First-principles data

According to r2SCAN, BiMgO₃F (Amm2) has an average volume per atom of 13 Å3/atom.
At the PBEsol level, Li2NiGe (F-43m) shows an average volume per atom of 12 Å3/atom.
At the optB86b-vdW level, Be(NO₃)₂ (I-42d) shows an average volume per atom of 21 Å3/atom.
At the HSE06+D3 level, Y₂Br₂Cl (C2/m) shows an average volume per atom of 27 Å3/atom.
According to r2SCAN, ReCoB (Pnma) has an average volume per atom of 10 Å3/atom. When it is measured, the volume is 9.94 Å³/atom (diffraction).
At the r2SCAN+rVV10 level, KCd₄SbP₂ (R-3m) shows an average volume per atom of 26 Å3/atom.
At the r2SCAN level, CsNi2Sb2 (C2/m) (no spin) shows an average volume per atom of 27 Å3/atom.
At the r2SCAN level, LiDyPb2 (P4/mmm) shows an average volume per atom of 25 Å3/atom.
At the r2SCAN+rVV10 level, SrPb (Cmcm) shows an average volume per atom of 36 Å3/atom. In experiments on it, the volume is 35.66 Å³/atom (diffraction).
At the r2SCAN+D4 level, GeS2 (P42/nmc) shows an average volume per atom of 22 Å3/atom. In experiments on GeS2 (I-42d), the volume is 22.88 Å³/atom (diffraction).
According to optB86b-vdW, MoSeBr (F-43m) has an average volume per atom of 22 Å3/atom.
At the r2SCAN level, La₂MgO₄ (P4₂/ncm) shows an average volume per atom of 14 Å3/atom.
At the r2SCAN+rVV10 level, RbHTe (P4/nmm) shows an average volume per atom of 31 Å3/atom.
According to r2SCAN, KAu(IO₃)₄ (C2) has an average volume per atom of 16 Å3/atom.
According to r2SCAN, Nb5Pt3 (Fmmm) has an average volume per atom of 17 Å3/atom.
At the r2SCAN level, CaPdSb (F-43m) shows an average volume per atom of 24 Å3/atom.